We ran HSE06 on a (110)-oriented RuW8 surface (No. 139) (13.3 Å film) and found that its work function φ is 5.14 eV.
When a neutral C interstitial defect (C_i) in AgAuHf (No. 107) (27-atom cell) is calculated with r²SCAN+SOC, the DOS within ~0.4 eV of EF is 0.408 states/eV per atom.
When Co-site Rh (Rh_Co) (next to 12 Co) in AlCo7 (No. 225) (1 in 28) is calculated with PBEsol+DMFT, the maximum dynamically screened moment of a d shell in the paramagnetic state is 0.705 μ_B and the maximum equal-time d-shell moment is 1.617 μ_B.
We ran r2SCAN on RuB2 (Pmmn) and found that its bulk modulus is 296 GPa. In experiments on it, the bulk modulus is 281 GPa (X-ray diffraction under pressure).
We ran HSE03 on a (110)-oriented CoPtZn2 surface (No. 225) (6.2 Å film) and found that its calculated VBM–CBM gap is 0.00 eV.
When a neutral Sb-site vacancy (V_Sb) in AsAu2Ca2Sb (No. 156) (24-atom cell) is calculated with r2SCAN (remark: doubtful), the DOS within ~0.4 eV of EF is 0.114 states/eV per atom.
We ran optB86b-vdW on As-site Si (Si_As) in AsCs2PSr2 (No. 99) (25% Si) and found that its calculated HOMO-LUMO gap is 0.062 eV.
When the (110) surface of Pd5Zn4Al (P4/mmm) (6.6 Å film) is calculated with PBEsol, the specific surface energy is 1.36 J/m².
We ran DSH on kyanite (Al2SiO5) (P-1) and found that its calculated widest gap in the density of states around EF is 9.843 eV and its calculated HOMO-LUMO gap is 9.843 eV. As measured, it has a band gap of 9.4 eV (kyanite, 300 K, normal-incidence specular reflectance).
When Ge13Sn (No. 1) is calculated with GFN1-xTB (tight binding), the DOS within ~0.4 eV of EF is 0.071 states/eV per atom.
When Au3BaGa2 (No. 191) is calculated with r²SCAN+SOC, the DOS within ~0.4 eV of EF is 0.410 states/eV per atom.
We ran r2SCAN on P-site Se (Se_P) in LiPSr (No. 129) (1 in 16) and found that its lattice parameter a is 4.374 angstrom, its lattice constant c is 6.821 angstrom, its mean dopant-site bond length (CN = 4) is 2.748 angstrom and its relative change in volume per atom is -0.010 %.
We ran PBEsol on Ni-site Fe (Fe_Ni) (6-fold site) in MnNi5Se8 (No. 119) (1 in 10) (remark: doubtful) and found that its DOS within ~0.4 eV of EF is 0.653 states/eV per atom, its spin polarisation of the electronic states near the Fermi level is -11.65 %, its net spin magnetisation per cell is 2.895 μ_B and its largest atomic spin magnetic moment is 2.677 μ_B.
When the (100) surface of Fe3Ni2 (Pmna) (4.0 Å film) is calculated with r2SCAN, the DOS within ~0.2 eV of EF is 0.890 states/eV per atom, the spin polarisation of the electronic states near the Fermi level is -68.07 % and the largest atomic spin magnetic moment is 2.926 μ_B.
When a neutral Sn-on-Ge antisite defect (Sn_Ge) in C2GeSi2Sn (No. 1) (24-atom cell) is calculated with HSE06, the calculated HOMO-LUMO gap is 0.082 eV.
When a (010)-oriented Au4GeZn surface (No. 70) (8.9 Å film) is calculated with PBEsol, the work function φ is 5.00 eV.
We ran LAK on a neutral B self-interstitial (B_i) in B2BaRh2 (No. 139) (25-atom cell, from the pure elements) (remark: doubtful: it includes the strain energy of another functional's geometry) and found that its formation energy E_f is 1.03 eV.
We ran r²SCAN+SOC on Ga-site Zn (Zn_Ga) (next to 2 N) in As3Ga4N (No. 38) (1 in 16) and found that its DOS within ~0.4 eV of EF is 0.155 states/eV per atom.
When a (110)-oriented Ge3MgSr surface (No. 63) (8.5 Å film) is calculated with HSE06, the work function φ is 2.91 eV.
When a neutral P-on-Al antisite defect (P_Al) (next to 3 As and 1 P) in Al3As2GaP2 (No. 160) (32-atom cell, from the pure elements) is calculated with r2SCAN, the formation energy E_f is 3.17 eV.
We ran LDA on Al4Mg5Zn4 (No. 2) and found that its DOS within ~0.4 eV of EF is 0.397 states/eV per atom.
When Cu-site Au (Au_Cu) in CuMgO2 (No. 67) (1 in 8) is calculated with r2SCAN, the lattice parameter a is 6.110 angstrom, the b lattice parameter is 8.298 angstrom, the lattice constant c is 3.059 angstrom, the mean dopant-site bond length (CN = 4) is 2.099 angstrom and the relative change in volume per atom is 3.465 %.
We ran r2SCAN on a (001)-oriented BaGaLiP2 surface (No. 12) (8.3 Å film) and found that its CBM depth below vacuum is 2.13 eV.
When Ca3InN3 (No. 176) is calculated with rMS-RPBEl, the calculated VBM–CBM gap is 0.81 eV.
We ran r²SCAN+SOC on a (10-10)-oriented Au5Y3 surface (No. 189) (6.3 Å film) and found that its calculated VBM–CBM gap is 0.00 eV.
When Hg-site W (W_Hg) in stannite Cu2HgSiTe4 (1 in 4) is calculated with r²SCAN+D3(BJ)-ATM, the substitution energy is 3.37 eV.
We ran HSE12s on a (110)-oriented LaMg5Sr4 surface (No. 123) (11.5 Å film) and found that its DOS within ~0.2 eV of EF is 0.954 states/eV per atom.
When a 2D slab of BSe2Ta2 (No. 166) (3 layers) is calculated with r²SCAN+D3(BJ) (remark: doubtful), the cleaving energy is 0.57 J/m².
We ran Hartree-Fock on H substituting for O (site 2 of 5) in Ba2TiSnO6 (Pmm2) (4.17% H) (remark: doubtful: the run may have ended in a false, metastable or unconverged electronic or spin state) and found that its net spin magnetisation per cell is 0.000 μ_B and its largest atomic spin magnetic moment is 0.000 μ_B.
We ran BLYP on a neutral In-site vacancy (V_In) (next to 2 As and 2 S) in AgAs2In3S2 (No. 115) (32-atom cell, from the pure elements) (remark: doubtful: it includes the strain energy of another functional's geometry) and found that its formation energy E_f is 2.40 eV.
We ran SevenNet-l3i5 (machine-learned potential) on a (100)-oriented CuIr2O6 surface (No. 136) (8.9 Å film) and found that its specific surface energy is 1.18 J/m².
When the (110) surface of ZrNbMn2 (Fm-3m) (6.5 Å film) is calculated with r2SCAN, the magnetization M is 0.91 Bohr magnetons per atom.